Computed values

Crystal; Space group; experiment; Functional; Remark; Volume per atom [Å³/atom]
Au8Sn2SiGeSb4; C2/m; -; HSE06 hybrid DFT; -; 21.8
Ga2S3; I41md; Ga2S3 (Cc): volume 21.34 Å³/atom (294 K, diffraction); vdW-DF2; -; 26.6
RbPtO6I; P312; -; HSE06 hybrid DFT; -; 16.5
Sc3Zn4SnSi; P-6; -; rMS-RPBEl; -; 17.9
GaAl7Sb7As; Pmm2; -; r2SCAN meta-GGA; -; 28.6
LaYBiSc3O9; Cm; -; DFT (PBEsol); -; 13.0
La2Sc2O4SeS; Amm2; -; HSE06 hybrid DFT; -; 17.6
CsRbSe6; P1; -; HSE06 hybrid DFT; -; 36.7
La3Y2Au3; Immm; -; DFT (PBEsol); -; 27.0
CrFeCo2; C2/m; -; PET-OMat-S (machine-learned potential); -; 10.9
Fe3Co5; P3m1; -; r2SCAN meta-GGA; doubtful; 11.2
WCo2Pt; I-4m2; -; DFT (PBEsol); -; 12.6
CoNiPt2; P4/mmm; -; DFT (PBEsol); -; 12.9
TiAg2Al; Fm-3m; -; DFT (PBEsol); -; 16.1
Co2Cu2Ag3Al; P4mm; -; EAM (force field); doubtful: it relaxed to a cell whose proportions differ from the given one's by over 8%; 14.5
La3Mn4Sn4; Immm; -; r2SCAN meta-GGA; not the ground state; 25.1
ThS2; Fm-3m; ThS2 (Pnma): volume 22.29 Å³/atom (diffraction); HSE06 hybrid DFT; -; 24.6
Ta2V3Mo; R-3m; -; r2SCAN meta-GGA; -; 15.4
Hf3TiTa4Cr4; P2/m; -; DFT (PBEsol); -; 16.2
Sc6ZnBi2; P-62m; -; r2SCAN meta-GGA; -; 23.5
PtBiSe; Pmn21; -; BEEF-vdW; -; 25.1
Mn4PdNi5; Pmmm; -; BEEF-vdW; -; 12.8
Cu3BiSe4; Pmm2; -; PET-OMAD-S (machine-learned potential); -; 22.8
KLi7O4; P-43m; -; MACE-MPA-0 (machine-learned potential); -; 10.2
HfWN2; P-6; -; PET-MAD-S 1.6 (machine-learned potential); -; 11.5
Au2Ag3Pd5Sn2; Cm; -; HSE06 hybrid DFT; -; 17.0
Y4IrSe3; Cmmm; -; DFT (PBEsol); -; 23.5
RuCo6Rh2; Immm; -; MACE-MPA-0 (machine-learned potential); -; 12.2
ScZrRu2; Fm-3m; -; r2SCAN meta-GGA; -; 16.8
SnHfSe3; P21/m; -; r²SCAN+rVV10; -; 26.8
PdS2; Pnnm; PdS2 (Pbca): volume 18.99 Å³/atom (diffraction); r2SCAN meta-GGA; -; 17.8
ZrSnSiGeO8; I-4m2; -; rigid-ion Morse (force field); -; 11.4